DFT results

When In₃GaAl₂As₅P (Cm) is calculated with HSE06, the avg. distance from As to its 4 NNs is 2.541 Å and the avg. distance from P to its 4 NNs is 2.499 Å.
We ran r2SCAN+rVV10 on Nb₂IrCo₃ (P6₃/mmc) and found that its density of states within about 0.4 eV of the Fermi energy is 1.232 states/eV per atom.
When S substituting for O in Cs3MoO3F3 (R3) (1 in 9) is calculated with HSE06, the calculated largest eigenvalue gap in the neighborhood of the Fermi level is 3.582 eV and the calculated ε(lowest unoccupied) − ε(highest occupied) is 3.582 eV.
We ran PBEsol on a Pb-for-Na substitution (PbNa) in CsRbNa₂S₂ (P4mm) (sublattice concentration 1/8) and found that its ΔE_sub is 2.70 eV.
We ran MS1 on Cs substituting for Ba in BaMgLa2O5 (Immm) (1 in 5) (remark: doubtful: it includes the strain energy of another functional's geometry) and found that its ΔE_sub is 4.14 eV.
When orthorhombic AgCNS (Pnnm) is calculated with HSE06, the calculated energy gap is 3.60 eV. As measured, AgCNS (C2/c) has a band gap of 3.4 eV (powder, nanostructure, diffuse reflectance).
We ran r2SCAN+rVV10 on a neutral Pt vacancy (next to 4 S and 2 Se) in Pt2S2SeTe (P2/m) (24-atom cell, from the pure elements) and found that its defect formation enthalpy ΔHf is 3.12 eV.
We ran r2SCAN+rVV10 on RbKPt₂O₄ (Amm2) (remark: doubtful: it includes the strain energy of another functional's geometry) and found that its enthalpy of formation is -1.06 eV per atom.
When Ba2Sr3Pd (Immm) is calculated with BEEF-vdW (remark: doubtful: it includes the strain energy of another functional's geometry), the enthalpy of formation is -0.24 eV per atom.
When the HfMoSi (101̄0) surface (P6̄2m) (film 12.1 angstroms in thickness) is calculated with PBEsol, the work function Φ is 4.13 eV.
We ran HSE06@PBE on the (010) surface of Al2GaP2As (Imm2) (7.8 Å film) and found that its ionisation energy is 5.88 eV.
When the IrCoGa₂ (110) surface (P4/mmm) (film 8.3 angstroms in thickness) is calculated with HISS, the calculated energy gap is 0.00 eV.
When the (10-11) surface of Ag3CuIn3 (P63/mmc) (7.6 Å film) is calculated with HSEsol, the work function Φ is 4.09 eV.
When SrCaMo₂O₈ (I4̄) is calculated with HSE06, the hole effective mass mh* harmonically averaged over directions is 2.336 m0 and the mixing enthalpy with respect to I41/a SrMoO₄ and I41/a CaMoO₄ is 7.407 meV atom⁻¹.
When Ti₅In₂Bi (I4/mmm) is calculated with HSE06 (remark: doubtful: it includes the strain energy of another functional's geometry), the enthalpy of formation is -0.20 eV per atom.
We ran PBEsol on a Ta-for-Nb substitution (TaNb) (15-fold site) in Nb₄Cu₃ (Cmmm) (sublattice concentration 1/16) and found that its ΔE_sub is -0.03 eV.
When the TiVSn (001) surface (I4/mmm) (film 14.3 angstroms in thickness) is calculated with HSE12s, the calculated energy gap is 0.00 eV.
We ran r2SCAN+SOC on Ru₂PtAl₃ (P4/mmm) and found that its density of states within about 0.2 eV of the Fermi energy is 0.420 states/eV per atom.
We ran MACE-MPA-0 (machine-learned potential) on Ge₅S₂Se₂Te (Cm) (remark: doubtful: it relaxed to a cell whose proportions differ from the given one's by over 8%) and found that its incompressibility is 24 GPa.
We ran optPBE-vdW on a neutral Ru-site vacancy (VRu) in Ru₂BiO₆ (P3̄1m) (27-atom cell, μi = μi(pure element)) (remark: doubtful: it includes the strain energy of another functional's geometry) and found that its defect formation enthalpy ΔHf is 3.07 eV.
We ran r2SCAN on NaAlSi (P4/nmm) and found that its density of states within about 0.2 eV of the Fermi energy is 0.105 states/eV per atom.
We ran HSE06+BSE on the Zn₂HfO₄ (010) surface (Pbam) (film 4.8 angstroms in thickness) and found that its binding energy E_bind of the lowest momentum-direct exciton is 1.471 eV and its lowest dipole-allowed exciton energy is 3.357 eV.
We ran HSE06 on a neutral Ag-site vacancy (VAg) in BaMg₂AgSi (I4mm) (25-atom cell, μi = μi(pure element)) (remark: doubtful: it includes the strain energy of another functional's geometry) and found that its defect formation enthalpy ΔHf is 0.98 eV.
We ran r2SCAN on the (001) surface of AgZn4 (Immm) (20.4 Å film) and found that its work function Φ is 4.08 eV.